How well do first-principles methods describe ThCr2Si2-type TbIr2Si2?

Lattice constant a
- calculated, GGA-PBEsol: 4.036 Å
- measured: 4.04 Å (diffraction)

Lattice constant c
- calculated, GGA-PBEsol: 9.907 Å
- measured: 9.94 Å (diffraction)

Volume
- calculated, PET-OMat-S (machine-learned potential): 16.66 Å³/atom
- calculated, r²SCAN: 16.41 Å³/atom
- calculated, GGA-PBEsol: 16.14 Å³/atom
- measured: 16.22 Å³/atom (diffraction)